DFT results

Compound & Space group & Case & Functional & Volume [Å³ per atom] & observed \\
\hline
NiIn2S4 & I-4 & - & DFT-PBEsol & 22 & - \\
tetragonal CoFe$_{2}$MnNi & No. 99 & - & PET-OMat-S (machine-learned potential) & 11 & - \\
tetragonal C$_{2}$LuNi & No. 129 & - & DFT-r2SCAN & 11 & - \\
LaTiO3 & Imma & - & HSEsol & 12 & LaTiO3 (Pm-3m): volume 12.05 Å³/atom (diffraction) \\
TaW6 & C2/m & - & DFT-PBEsol & 16 & - \\
trigonal O$_{2}$PbS$_{2}$SrZn$_{2}$ & No. 156 & +1.2% strain applied along the [11-20] axis & rev-vdW-DF2 & 19 & - \\
Mg3Y3AuSi2 & P-62m & - & PET-MAD-S 1.6 (machine-learned potential) & 22 & - \\
triclinic HfPtS$_{4}$ & No. 1 & - & rev-vdW-DF2 & 21 & - \\
rhombohedral HgSTe$_{3}$Zn$_{3}$ & No. 160 & - & DFT-PBEsol & 27 & - \\
monoclinic C$_{4}$H$_{2}$N$_{4}$S$_{4}$ & No. 15 & under 1.5 GPa pressure & r2SCAN+D3(BJ)-ATM & 13 & C4H2N4S4 (C2/c) at ambient pressure: volume 15.05 Å³/atom (291 K, diffraction) \\
triclinic F$_{4}$Sb & No. 1 & - & PET-MAD-S 1.6+D3(BJ) (machine-learned potential) & 15 & F4Sb (P21/c): volume 15.59 Å³/atom (diffraction) \\
tetragonal BeOsSi & No. 107 & - & r2SCAN0 & 11 & - \\
hexagonal STi & No. 187 & under 4 GPa pressure & DFT-PBEsol & 14 & STi (R-3m) at ambient pressure: volume 14.86 Å³/atom (diffraction) \\
Ba3Hf2Se7 & I4/mmm & - & DFT-r2SCAN & 30 & - \\
Nb8Ru & I4/mmm & - & DFT-PBEsol & 17 & - \\
monoclinic Ge$_{3}$O$_{8}$Sr$_{2}$ & No. 12 & - & DFT-PBEsol & 13 & - \\